{"compound": "L-Mg2NF", "system": "under biaxial strain of +1% in the (110) plane", "method": "PET-OMat-S (machine-learned potential)", "volume [Å³ per atom]": 11.5, "experiment": "unstrained Mg2NF (I41/amd): volume = 11.00 Å³/atom (diffraction)"}